DFT results

We ran AM05 on Hf substituting for Co in CoPt3 (Pm-3m) (1 in 8) and found that its electronic DOS in a window of about ±0.4 eV centered on the Fermi energy is 1.367 states/eV per atom, its spin polarization near the Fermi level is -45.08 %, its total spin moment m$_s$ of the cell is 19.85 Bohr magnetons and its maximum local spin moment is 2.012 Bohr magnetons.
We ran HISS on LiMg3W2Pd18 (I4mm) and found that its computed bandgap energy is 0.00 eV.
When Li substituting for Ag (next to 4 Ag, 5 Al and 4 Cu) in Ag3CuAl3 (I4mm) (1 in 15) is calculated with r²SCAN, the unit-cell edge length a is 2.953 angstrom, the lattice constant c is 24.73 angstrom, the mean dopant-site bond length (CN = 13) is 2.796 angstrom and the lattice volume change on a per-atom basis is -0.519 %.
We ran r²SCAN on orthorhombic AuCu$_5$Pt$_6$ (Immm) and found that its electronic DOS in a window of about ±0.4 eV centered on the Fermi energy is 0.959 states/eV per atom.
We ran LDA on orthorhombic CrMo(010) surface (Cmmm) (6.4 Å slab) (remark: doubtful) and found that its work function φ is 4.70 eV.
We ran LDA on monoclinic AlGaMgSe$_2$Te$_2$ (C2) and found that its reciprocal of the direction-averaged inverse hole effective mass is 0.305 m₀.
We ran GAM on orthorhombic Cu$_6$FePd$_5$(001) surface (Immm) (5.7 Å slab) and found that its magnetic moment is 0.32 μB per atom.
We ran LDA on hcp hafnium metal (P6$_3$/mmc) (remark: doubtful) and found that its mean magnitude of the group velocity on the Fermi surface is 3.366 10⁵ m/s.
We ran WC on arsenic on the oxygen site (2-fold site) in trigonal Ba$_5$Cr$_5$O$_{14}$ (P$\bar{3}$m1) (1/14 substitution) (remark: not the ground state) and found that its total spin moment m$_s$ of the cell is 11 Bohr magnetons and its maximum local spin moment is 2.009 Bohr magnetons.
We ran LDA on orthorhombic Ge$_3$Sn (Imm2) and found that its electronic DOS in a window of about ±0.2 eV centered on the Fermi energy is 0.044 states/eV per atom.
We ran GGA-PBEsol on orthorhombic HfO$_8$SiSn$_2$ (Immm) and found that its volume per atom is 11.2 Å³ per atom.
When a neutral zinc monovacancy (site 1 of 2) in tetragonal Cd$_3$Mg$_3$S$_8$Zn$_2$ (P$\bar{4}$) (cell size N$_{atoms}$ = 32) is calculated with HSE06, the total spin moment m$_s$ of the cell is 2 Bohr magnetons and the maximum local spin moment is 0.300 Bohr magnetons.
We ran optPBE-vdW on the (110) surface of NbMo (Fd-3m) (9.0 Å film) and found that its work function φ is 4.55 eV.
When silver on the calcium site in monoclinic calcium wolframate (P2/c) (1/4 substitution) is calculated with GGA-PBEsol (remark: doubtful: the moment doesn't fit the electron count, so bands are partly filled on this k-mesh), the total spin moment m$_s$ of the cell is 0.798 Bohr magnetons and the maximum local spin moment is 0.335 Bohr magnetons.
When a two-dimensional (2D) nanosheet of monoclinic Pt$_2$S$_4$Te$_2$V (C2/m) (2 monolayers) is calculated with LDA, the electronic DOS in a window of about ±0.2 eV centered on the Fermi energy is 0.297 states/eV per atom and the maximum local spin moment is 1.082 Bohr magnetons.
When monoclinic Ag$_2$In$_2$SeTe$_3$ (C2) is calculated with r²SCAN, the crystal density is 5.798 g/cm^3, the mean NN distance is 2.703 angstrom, the unit-cell edge length a is 14.07 angstrom, the lattice constant b is 6.443 angstrom, the lattice constant c is 6.405 angstrom and the β (conventional cell) is 116.5 deg.
When iron on the copper site (4-fold site) in tetragonal As$_4$Ca$_2$Cu$_3$Ni (P$\bar{4}$m2) (1/12 substitution) is calculated with SevenNet-0 (machine-learned potential), the substitutional energy is 0.09 eV.
We ran r²SCAN on selenium on the silicon site (site 2 of 2) in alpha-strontium metasilicate (1/6 substitution) and found that its unit-cell edge length a is 12.14 angstrom, its lattice constant b is 7.109 angstrom, its lattice constant c is 11.14 angstrom, its mean dopant-site bond length (CN = 4) is 1.830 angstrom and its lattice volume change on a per-atom basis is 0.605 %.
As measured, CdSnP2 (I-42d) has a band gap of 1.17 eV. We ran AK13 on chalcopyrite CdSnP2 (I-42d) and found that its computed largest gap near E$_F$ is 1.376 eV and its computed energy gap between occupied and unoccupied states is 1.376 eV.
We ran HSE06 on iron on the rhodium site in orthorhombic MgO$_4$RhZn (Imma) (1/4 substitution) and found that its electronic DOS in a window of about ±0.4 eV centered on the Fermi energy is 0.002 states/eV per atom, its total spin moment m$_s$ of the cell is 5 Bohr magnetons and its maximum local spin moment is 1.902 Bohr magnetons.
We ran PET-OMAD-S (machine-learned potential) on neutral antisite silver on the zinc sublattice (site 2 of 3) in tetragonal Ag$_3$Ba$_2$MgZn$_4$ (P$\bar{4}$m2) (30-atom simulation cell, with respect to the elemental phases) and found that its defect formation enthalpy ΔH$_f$ is 0.10 eV.
When the (010) surface of Ca6O5F (C2/m) (10.1 Å film) is calculated with r²SCAN+D3(BJ), the surface energy σ is 1.50 J m⁻².
When monoclinic CdMgSSe(010) surface (Cm) (8.3 Å slab) is calculated with LDA (remark: doubtful: it includes the strain energy of another functional's geometry), the surface energy σ is 0.49 J m⁻².
When BaMg2AgIn (I4mm) is calculated with MS-PBEl (remark: doubtful: it includes the strain energy of another functional's geometry), the E$_{form}$ is -0.29 eV/atom.